{"compound": "CsKRb2Te2", "space_group": "P-3m1", "method": "PBEsol", "mh* (harmonic average over directions) [m0]": 0.478, "Hill shear modulus [GPa]": 6.01, "aggregate Young's modulus Y (VRH) [GPa]": 15.75, "elastic stiffness constant C11 [GPa]": 28.53, "elastic stiffness constant C12 [GPa]": 19.54}
{"compound": "MgScCu₄", "space_group": "F4̄3m", "system": "+1% uniaxial deformation along [111]", "method": "LAK", "N(E) within ~0.2 eV of EF [states/eV per atom]": 0.482}
{"compound": "Al₇P₃As₂Sb₂", "space_group": "R3m", "method": "PET-OMat-S (machine-learned potential)", "elastic stiffness constant C44 [GPa]": 31.87, "ν (Hill average)": 0.264, "empirical Vickers hardness estimate [GPa]": 5.439, "longitudinal acoustic velocity (polycrystalline average) [km s⁻¹]": 5.807, "isotropic aggregate VS [km s⁻¹]": 3.290, "elastic Debye temperature θD [K]": 377.3}
{"compound": "SrIn2", "space_group": "P4/nmm", "method": "HSE06", "N(E) within ~0.2 eV of EF [states/eV per atom]": 0.180}
{"compound": "MgZn₂Ga₂O₆", "space_group": "R3m", "method": "SevenNet-l3i5 (machine-learned potential)", "remark": "without LO-TO splitting", "ω_max(Γ) [cm⁻¹]": 615}
{"compound": "BaIrGe", "space_group": "P4/nmm", "system": "+1.5% (001) biaxial strain", "method": "PBEsol", "unit-cell edge length a [angstrom]": 4.243, "unit-cell edge length c [angstrom]": 8.783, "density [g cm⁻³]": 8.445, "nearest-neighbor distance averaged over all atoms [angstrom]": 2.758, "shortest Ge nearest-neighbour distance [angstrom]": 2.490, "maximum distance from Ge to its first-shell neighbors [angstrom]": 2.490}
{"compound": "Na2SrSiO4", "space_group": "I-42m", "method": "optB88-vdW", "mh* (harmonic average over directions) [m0]": 3.696, "highest Gamma-point phonon wavenumber of the calculated cell [cm⁻¹]": 835.9}
{"compound": "chalcopyrite CdGeP2", "space_group": "I-42d", "method": "r2SCAN", "unit-cell edge length a [angstrom]": 5.761, "unit-cell edge length c [angstrom]": 10.83, "density [g cm⁻³]": 4.564, "nearest-neighbor distance averaged over all atoms [angstrom]": 2.393, "average distance from Cd to its 4 nearest neighbors [angstrom]": 2.566, "measured": "a = 5.741, c = 10.775 Å, density 4.48 g/cm³ (chalcopyrite)"}
{"compound": "Sr₃ZnN₂O", "space_group": "P4/mmm", "method": "LDA", "remark": "without LO-TO splitting", "ω_max(Γ) [cm⁻¹]": 691}
{"compound": "MoSi2-type Au₂Al", "method": "PBEsol", "bulk modulus B [GPa]": 155}
{"compound": "BaTiO3", "space_group": "Amm2", "method": "HSE06", "calculated bandgap [eV]": 3.71, "measured": "BaTiO3 (P4mm): band gap 3.2 eV"}
{"compound": "Co3Si2", "space_group": "R-3m", "method": "HSE06", "remark": "doubtful", "atomic volume [Å^3/atom]": 12.6}
{"compound": "gallium arsenate", "space_group": "I4̄", "method": "HSE06", "calculated bandgap [eV]": 5.46}
{"compound": "cristobalite-type gallium phosphate", "space_group": "C222₁", "method": "AM05", "atomic volume [Å^3/atom]": 14.9, "measured": "volume 13.89 Å³/atom (diffraction)"}
{"compound": "ZrNb2WS8", "space_group": "P3m1", "method": "vdW-DF-cx", "N(E) within ~0.4 eV of EF [states/eV per atom]": 0.456}
{"compound": "HfMn₂O₆", "space_group": "P3̄1m", "method": "HSE06", "remark": "not the ground state", "mh* (harmonic average over directions) [m0]": 1.629, "highest spin moment of any atom [μB]": 2.708}
{"compound": "Zn₄SSe₂Te", "space_group": "Amm2", "method": "PET-OMat-S+D3(BJ) (machine-learned potential)", "formation energy per atom [eV atom⁻¹]": -0.60}
{"compound": "HgZn₃S₃Se", "space_group": "R3m", "method": "PBEsol", "mh* (harmonic average over directions) [m0]": 0.285, "Hill shear modulus [GPa]": 26.47, "aggregate Young's modulus Y (VRH) [GPa]": 70.41, "elastic stiffness constant C11 [GPa]": 107.2, "elastic stiffness constant C12 [GPa]": 48.63}
{"compound": "Mg₂Hg₂S₂SeTe", "space_group": "Cm", "method": "HISS", "mixing enthalpy with respect to Cm Hg₄S₂SeTe and Cm Mg₄S₂SeTe [meV/atom]": 10.98}
{"compound": "YWN3", "space_group": "Pm", "system": "+2.4% biaxial strain in the (001) plane, other dimensions held", "method": "HSE06", "calculated bandgap [eV]": 1.77}
{"compound": "Mn₄HgSeTe₄", "space_group": "I4̄", "method": "MS0", "remark": "not the ground state", "net magnetization [μ_B/atom]": 2.00}
{"compound": "RbLiSe", "space_group": "P4/nmm", "method": "PET-OMat-S (machine-learned potential)", "highest Gamma-point phonon wavenumber of the calculated cell [cm⁻¹]": 339.0}
{"compound": "CdBe₃Se₃Te", "space_group": "R3m", "method": "PBEsol", "elastic Debye temperature θD [K]": 307.5}
{"compound": "Al₆BSb₇", "space_group": "R3m", "method": "PBEsol", "formation energy per atom [eV atom⁻¹]": 0.04}
{"compound": "ZnNiO₂", "space_group": "Pmmm", "method": "optB88-vdW", "net magnetization [μ_B/atom]": 0.00}
{"compound": "Sn₇C", "space_group": "Cm", "method": "rVV10", "remark": "doubtful: it includes the strain energy of another functional's geometry", "formation energy per atom [eV atom⁻¹]": 0.43}
{"compound": "PtZnGe₄N₄", "space_group": "P4₂/mcm", "method": "HSE06", "remark": "doubtful: two programs disagree under PBEsol", "lowest zone-center optical phonon frequency (negative if imaginary) [cm⁻¹]": -73.47}
{"compound": "FeCo3Ga4", "space_group": "P4/mmm", "method": "HISS", "calculated bandgap [eV]": 0.00}
{"compound": "CsRbS", "space_group": "P6₃/mmc", "method": "PBEsol", "elastic stiffness constant C33 [GPa]": 19.10, "elastic stiffness constant C44 [GPa]": 13.66, "ν (Hill average)": 0.261, "longitudinal acoustic velocity (polycrystalline average) [km s⁻¹]": 2.821, "isotropic aggregate VS [km s⁻¹]": 1.604, "elastic Debye temperature θD [K]": 164.0}
{"compound": "Nb₂WZn", "space_group": "P4/mmm", "method": "r2SCAN", "N(E) within ~0.2 eV of EF [states/eV per atom]": 0.386, "Fermi-surface average of vF [10⁵ m/s]": 4.055}
{"compound": "Ca₄CdTe₅", "space_group": "I4/mmm", "method": "r2SCAN", "remark": "doubtful", "conduction-band effective mass [m0]": 1.39}
{"compound": "SnGeSi₄", "space_group": "I4̄m2", "system": "shear strain of +2.4% between the [110] and [001] directions", "method": "PBEsol", "strain-induced change in total energy [meV/atom]": 2.444, "shear stress τ [GPa]": 1.447}